Simulation summary

Crystal  Space group  System  observed  Functional  Remark  Result
La6Ge3I5  No. 2  Te_I (site 2 of 3), 1 in 10  -  rev-vdW-DF2  doubtful: it includes the strain energy of another functional's geometry  substitution energy 1.1 eV
In4NAs3  Amm2  -  -  WC  -  density of states within about 0.4 eV of the Fermi level 0.183 states/eV per atom
MgAgF4  No. 14  -  -  DFT-r2SCAN  -  shortest distance between two atoms 1.968 Å
ScMnGe  P4/nmm  (001) surface, 20.2 Å film  -  DFT-PBEsol  -  density of states within about 0.2 eV of the Fermi level 0.585 states/eV per atom; spin polarisation near the Fermi level -27.95 %; largest spin moment on one atom 2.141 μB
SrCa2Zn2Si2(11-20) surface  No. 166  10.4 Å film  -  HSE12s  -  density of states within about 0.2 eV of the Fermi level 0.452 states/eV per atom
Ca2Pt2In3Sn  No. 8  -  -  DFT-HSE06  -  density of states within about 0.4 eV of the Fermi level 0.307 states/eV per atom
Ti4W(010) surface  No. 11  9.1 Å film  -  HISS  -  work function 4.6 eV
Ba2SrB2O6  No. 12  V_B[0], 33-atom cell, from the pure elements  -  DFT-PBEsol  -  formation energy 10.7 eV
Cu2CdSiS4  No. 121  -  -  DFT-PBEsol  -  bulk modulus 86 GPa
rhombohedral double perovskite Ba2BiTaO6  -  Zr_Ta, 1 in 4  -  DFT-PBEsol  doubtful  net spin moment of the cell 0.403 μB; largest spin moment on one atom 0.023 μB
Y4OsBr4  No. 15  Co_Os, 1 in 4  -  vdW-DF2  doubtful: it includes the strain energy of another functional's geometry  substitution energy 1.3 eV
ErH3  P-3c1  neutral H vacancy (9-fold site), 24-atom cell  -  HISS  -  net spin moment of the cell 18.99 μB; largest spin moment on one atom 2.980 μB
ordered Zr0.5Ti0.5Se2  No. 10  Ta_Ti, 1 in 4  -  rev-vdW-DF2  -  density of states within about 0.4 eV of the Fermi level 0.370 states/eV per atom
Pt4ZnCd2Al  No. 42  -  -  SevenNet-0 (machine-learned potential)  -  energy of mixing from Pt4Zn3Al and Pt4Cd3Al in the I4/mmm structure 40.43 meV/atom
Ti5MoSi2  No. 115  -  -  DFT-r2SCAN  -  volume 15 Å³ per atom
InAl2NP2  No. 44  V_Al[0], 30-atom cell  -  DFT-r2SCAN  -  net spin moment of the cell 1 μB; largest spin moment on one atom 0.348 μB
Ni2Cu7(10-10) surface  No. 162  7.5 Å film  -  DFT (LDA)  doubtful: it includes the strain energy of another functional's geometry  surface energy 2.4 J/m²
Co2Pt2Cu(110) surface  No. 44  4.3 Å film  -  DFT-r2SCAN  -  work function 5.2 eV
Sr2Ir3AuGa4  No. 21  Pb_Ga (site 1 of 3), 1 in 12  -  DFT-r2SCAN  -  substitution energy 1.3 eV
TlCuS  P4/nmm  Pd substituting for Cu, 1 in 8  -  r2SCAN+rVV10  -  substitution energy 0.2 eV
Sr2MgZn  -  (110) film, about 14 Å thick (on the ordered crystal's own axes), with Ag for the outermost Zn  -  DFT-PBEsol  -  density of states within about 0.2 eV of the Fermi level 0.800 states/eV per atom
Ba8RhPtAg2  No. 10  V_Ba[0] (next to 2 Ag and 1 Rh), 24-atom cell, from the pure elements  -  DFT-PBEsol  -  formation energy 1.7 eV
Hf2AlC MAX phase(10-10) surface  -  11.2 Å film  -  DFT-HSE06  doubtful: it includes the strain energy of another functional's geometry  surface energy 2.6 J/m²
PdAu  -  film, in (100) orientation,, about 9 Å thick ({0001} on the underlying hexagonal axes), with Hg for the outermost Au  -  DFT-PBEsol  doubtful: the cells may differ in a second way, such as a distortion that only some of them made, so their differences needn't come from the stated change  mean distance to the nearest neighbour 2.766 Å; height between the outermost atoms 7.769 Å; distance from a replaced site to the nearest atom of the rest of the film 2.796 Å
Cu2SnS3  Fdd2  -  Cu2SnS3 (Cc): volume = 20.06 Å³/atom (293 K, diffraction)  DFT-PBEsol  -  volume 20 Å³ per atom
Cs4Mg2SnSi  Amm2  -  -  DFT-HSE06  -  computed band gap 0.7 eV
Ti6CoSb2  No. 189  Sb_Ti[0] (14-fold site), 27-atom cell, from the pure elements  -  DFT (LDA)  doubtful: it includes the strain energy of another functional's geometry  formation energy 0.5 eV
Co3Cu  -  film, in (11-20) orientation,, about 7 Å thick ({110} on the underlying cubic axes), with Pd for the outermost Cu  -  DFT-r2SCAN  -  density of states within about 0.2 eV of the Fermi level 0.758 states/eV per atom; spin polarisation near the Fermi level -57.27 %; largest spin moment on one atom 2.094 μB
Hf2PtSe4Te2  No. 8  ultrathin sheet, 1 layer  -  HISS  -  computed smallest direct gap 1.097 eV
Sc3NbPd12  No. 123  -  -  r2SCAN+D3(BJ)-ATM  -  density of states within about 0.4 eV of the Fermi level 0.385 states/eV per atom
irarsite (IrAsS)  No. 198  -  -  PET-OMat-S (machine-learned potential)  -  formation energy -0.6 eV per atom
PdNi4  I4/mmm  -  -  HISS  -  density of states within about 0.2 eV of the Fermi level 0.486 states/eV per atom; spin polarisation near the Fermi level -55.63 %; largest spin moment on one atom 1.104 μB